MnFe4SiB2 in #140 / r²SCAN / maximum atomic magnetic moment μ_max: 2.59 μB / spontaneous magnetization: 1.63 T / magnitude of the spin polarisation of the Fermi-level density of states: 18 % / magnetic energy difference ΔE = E_other − E_FM (lowest-energy other order): 53 meV per magnetic atom; vs experiment: MnFe4SiB2 (alloy, tetragonal Cr5B3 type, I4/mcm): saturation moment per atom = 1.065 μB (5 K, SQUID magnetometry)
Mg2CrAu in #11 / r²SCAN / maximum atomic magnetic moment μ_max: 3.12 μB / spontaneous magnetization: 0.00 T / magnitude of the spin polarisation of the Fermi-level density of states: 0.00 %